Simulation summary

At the r²SCAN+U level, Li2NiFe2O5 (space group C2/m) shows a volume of 10 Å³/atom.

According to r²SCAN+rVV10, CrPoI (space group F4̄3m, no. 216) has a volume of 31 Å³/atom.

At the DFT-r2SCAN level, the W-Cr-Pt compound W₃CrPt₈ (space group Fmmm, no. 69) shows a volume of 15 Å³/atom.

At the DFT-r2SCAN level, gallium ruthenium niobium oxide (GaRuNbO₆) (space group P1̄, no. 2) shows a volume of 11 Å³/atom.

At the r²SCAN+rVV10 level, palladium titanium sulfide (PdTiS₂) (space group P4/mmm, no. 123) shows a volume of 17 Å³/atom.

According to DFT-r2SCAN, GaTi3N4 (space group Pm) has a volume of 11 Å³/atom.

At the r²SCAN+U level, post-spinel NaMn₂O₄ shows a volume of 10 Å³/atom.

According to DFT-r2SCAN, La₂SiO₄ (space group Cmcm, no. 63) has a volume of 16 Å³/atom.

According to r²SCAN+rVV10, Ga₂Ge₃Bi₅ (space group P1, no. 1) has a volume of 31 Å³/atom.

According to DFT-r2SCAN, Ag2AlF6 (space group Pnnn) has a volume of 14 Å³/atom.

According to r²SCAN+rVV10, aluminum sulfide (Al₂S₃) (space group P6₃mc, no. 186) (spin polarization neglected) has a volume of 20 Å³/atom.

At the r²SCAN+rVV10 level, rubidium fluoride (RbF) (space group I4₁/amd, no. 141) shows a volume of 21 Å³/atom. As measured, RbF (Fm-3m) has a volume of 22.43 Å³/atom (diffraction).

According to DFT-r2SCAN, potassium iron molybdenum oxide (KFeMoO₅) (space group Pnna, no. 52) has a volume of 18 Å³/atom.

At the r²SCAN+rVV10 level, molybdenum telluride (Mo₃Te₅) (space group C2/m, no. 12) shows a volume of 26 Å³/atom.

According to DFT-r2SCAN, MgB₂C (space group Amm2, no. 38) has a volume of 9 Å³/atom.

According to r²SCAN+rVV10, BeSnBi2 (space group P3m1) has a volume of 28 Å³/atom.